| Compound | Symmetry | Case | Theory | Theoretical band-gap energy [eV] | lab value |
|---|---|---|---|---|---|
| CoCuAl2 | Cmme | - | MS-B86bl | 0.0 | - |
| Ti8Al | I4/mmm | (001) surface plane, 5.9 Å thick film | HSE03 | 0.0 | - |
| Cs3ClBr2 | P-3m1 | (10-10) surface plane, 13.0 Å thick film | PBEsol+D3(BJ) | 3.4 | - |
| Fe3Co3Ni | Fmm2 | - | PBEsol+DMFT | 0.0 | - |
| InGaS3 | Cmc21 | - | HSE06+D3(BJ) | 2.8 | InGaS3 (P61): band gap = 2.73 eV (imaging spectroscopic ellipsometry) |
| sodium potassium niobate | P4/mmm | - | LDA | 1.6 | - |
| ScNbFeSi2 | C2/m | - | HSE06 | 0.0 | - |
| NbSe2IBr | P-1 | - | rVV10 | 0.8 | - |
| SrCa2Te3 | Immm | (010) surface plane, 9.6 Å thick film | PBEsol | 1.7 | - |
| Fe2Pt3Ni | P4/mmm | - | HSEsol | 0.0 | - |
| AgSbS | Pnma | (100) surface plane, 18.5 Å thick film | HSE12s+SOC | 0.9 | - |
| Sr2Pt2AlGa3Si2 | C2 | - | SG4 | 0.0 | - |